First-principles data

r2SCAN gives cubic Mo₄GaTe₄S₄ (F-43m, #216) a spontaneous magnetization of 0.039 T.
r2SCAN predicts that tetragonal Ga₂Co₂Y (P4/nmm, #129) has an interband contribution to ε2 at 0.5 eV of 88, an interband contribution to ε2 at 0.75 eV of 48, an interband contribution to ε2 at 1 eV of 45, an interband contribution to ε2 at 1.25 eV of 37, an interband contribution to ε2 at 1.5 eV of 25 and an interband contribution to ε2 at 2 eV of 15.
r2SCAN+rVV10 shifted to the HSE06 gap gives orthorhombic ZnCaBaSb₂ (Cmc2₁, #36) a refractive index n along [100] at λ = 589 nm of 4.48, a refractive index along the b axis at 589 nm of 4.38 and an index of refraction for c-polarized light (589 nm) of 4.08.
r2SCAN+rVV10 predicts that Cs5PaS5 (C2) has a formation energy of -1.56 eV/atom.
r2SCAN+rVV10 predicts that monoclinic BHSe (C2/m, #12) has a ΔE_hull of 67 meV per atom, a cohesive energy Ec of 3.87 eV/atom and a crystallographic density Dx of 3.42 g/cm^3.
r2SCAN gives orthorhombic Cr₂Ca₃Ba₃N₈ (P2₁2₁2₁, #19) an electronic band gap at the r2SCAN level without SOC of 1.92 eV.
r2SCAN+rVV10 gives monoclinic WRbCsSe₄ (P2₁/m, #11) a W–Se nearest-neighbor distance of 2.31 Å, a Rb–Se nearest-neighbor distance of 3.41 Å and a Cs–Se nearest-neighbor distance of 3.68 Å.
r2SCAN gives orthorhombic Pd₄Y₃Ca₃ (Amm2, #38) a bandwidth of hyperbolic dispersion of 0.00 eV and a ⟨ε2^inter⟩ (800–2500 nm) of 41.
r2SCAN gives orthorhombic Ga₃MoTi₂ (Cmmm, #65) an incompressibility of 146 GPa.
r2SCAN predicts that monoclinic In₂₀Ni₁₁Y₄ (C2/m, #12) has an Y-4d N(EF) per eV per Y atom of 0.51, a Ni-3d N(EF) per eV per Ni atom of 0.49, an In-5s N(EF) per eV per In atom of 0.037 and an In-5p N(EF) per eV per In atom of 0.22.
r2SCAN gives tetragonal Al₄ZnPt₃Y₂ (P-4m2, #115) an unscreened Drude plasma energy of 4.88 eV, a minimum unscreened plasma energy over polarizations of 3.06 eV, a lowest-energy plasmon of 15.06 eV, a plasmonic quality factor −ε1/ε2 at 633 nm of 0.93, a solar absorptance at zero transmittance of 34 % and a luminous transmittance T_lum for a 10 nm thin film of 38 %.
r2SCAN+rVV10 gives monoclinic CeNa₂Sb₂S₆ (C2/m, #12) a ΔE_hull of 65 meV per atom, a cohesive energy Ec of 3.88 eV/atom, a crystallographic density Dx of 3.80 g/cm^3 and an E_form (SOC) of -1.085 eV/atom.
r2SCAN predicts that monoclinic Cu₂Pd₂Fe (C2/m, #12) has a principal EFG component Vzz at the Cu site of -1.03 ×10²¹ V/m², an EFG asymmetry (Cu) of 0.79, an absolute value of the nuclear quadrupole coupling constant of copper of 5.46 MHz and a highest NQR transition frequency for Cu of 3.00 MHz.
r2SCAN predicts that Ti5InBi2 (I4/mcm) has a stiffness matrix element C11 of 203 GPa, a stiffness matrix element C12 of 94.8 GPa, a stiffness matrix element C13 of 55.5 GPa, a stiffness matrix element C33 of 188 GPa, a stiffness matrix element C44 of 43.6 GPa and a stiffness matrix element C66 of 69.2 GPa.
Measurements on InAuTb (P-62m) find a volume of 22.49 Å³/atom (diffraction). r2SCAN gives hexagonal InAuTb (P-62m, #189) a volume per atom of 22.8 Å³ per atom.
r2SCAN gives monoclinic Al₈Ga₂Pd (C2/m, #12) an electronic DOS at the Fermi energy of 0.33 per eV per atom.
HSE06 gives monoclinic PdLi₄SbO₆ (C2, #5) a theoretical direct gap Eg^dir of 2.16 eV.
HSE06 gives Tl2Pb3US6 (C2/m) a theoretical direct gap Eg^dir of 2.07 eV.
r2SCAN+rVV10 gives rhombohedral U₃PbRb₂S₈ (R3m, #160) an electron eff. mass (ab plane) of 2.2 mₑ.
r2SCAN+rVV10 gives orthorhombic Bi₃PdBa₂ (Pmm2, #25) an average QTAIM charge of Ba of 1.30 e, an average QTAIM charge of Pd of -0.72 e and an average QTAIM charge of Bi of -0.63 e.
r2SCAN+U gives natrochalcite-type Mo₂Co₂NaO₁₀H₃ a principal EFG component Vzz at the Na site of 0.85 ×10²¹ V/m², an EFG asymmetry (Na) of 0.53, an absolute value of the nuclear quadrupole coupling constant of sodium of 2.13 MHz, a highest NQR transition frequency for Na of 1.11 MHz, a principal EFG component Vzz at the Co site of 9.86 ×10²¹ V/m² and an EFG asymmetry (Co) of 0.37.
r2SCAN+rVV10 predicts that monoclinic ZnSbN (Cm, #8) has a stiffness matrix element C46 of 0.7 GPa.
r2SCAN predicts that La2Pd4GaSi3 (P-4m2) has a principal EFG component Vzz at the La site of 4.87 ×10²¹ V/m², an EFG asymmetry (La) of 0.27, an absolute value of the nuclear quadrupole coupling constant of lanthanum of 24.3 MHz, a highest NQR transition frequency for La of 5.16 MHz, a principal EFG component Vzz at the Ga site of -5.25 ×10²¹ V/m² and an EFG asymmetry (Ga) of 0.00.
r2SCAN+U gives tetragonal PaCr₂CdO₈ (I-4m2, #119) a Cr–O nearest-neighbor distance of 1.70 Å, a Pa–O nearest-neighbor distance of 2.18 Å and a Cd–O nearest-neighbor distance of 2.29 Å.
r2SCAN gives hexagonal Al₁₃Pt₉Sr₄ (P-6m2, #187) an incompressibility of 113 GPa.
r2SCAN predicts that orthorhombic Zn₃Au₂Y₃ (Cmcm, #63) has a nearest-neighbour spacing d(Zn–Zn) of 2.52 Å, an Au–Zn nearest-neighbor distance of 2.60 Å, an Y–Zn nearest-neighbor distance of 2.96 Å and an Y–Au nearest-neighbor distance of 3.06 Å.
r2SCAN predicts that orthorhombic AuPtMg (Cmcm, #63) has an unscreened Drude plasma energy of 5.92 eV, a minimum unscreened plasma energy over polarizations of 5.40 eV, a plasmonic quality factor −ε1/ε2 at 633 nm of 0.46, a solar absorptance at zero transmittance of 36 %, a luminous transmittance T_lum for a 10 nm thin film of 26 % and a bandwidth of hyperbolic dispersion of 0.00 eV.
r2SCAN predicts that orthorhombic In₃Y₂Si (Pmm2, #25) has a crystallographic density Dx of 6.30 g/cm^3.
r2SCAN+U predicts that orthorhombic FeCa₂O₄ (Cmce, #64) has a volume per atom of 11.9 Å³ per atom.
r2SCAN+rVV10 shifted to the HSE06 gap gives monoclinic PSe (C2/m, #12) a theoretical absorption onset relative to the band gap of 0.49 eV, an optical absorption edge at 10 μm⁻¹ (direct transitions only) of 3.01 eV, an α_dir(589 nm) of 0.00 per μm and a η_max of an ideal 0.5 μm thick solar cell (direct transitions only) of 11.9 %.
r2SCAN gives tetragonal Sn₄Sc₁₀N₃ (I4/mmm, #139) an electronic DOS at the Fermi energy of 0.59 per eV per atom.
r2SCAN predicts that hexagonal Co₃MnTi₂ (P6₃/mmc, #194) has a net magnetic moment μ of 0.70 Bohr magnetons per atom.